Task: estimate the PBE result for Ni2MnIn (P42/mmc).
Answer: formation energy -0.06 eV/atom
In the lab, Ni2MnIn (Fm-3m) shows a formation enthalpy of -98 kJ/mol (give or take 0.021, by direct reaction calorimetry).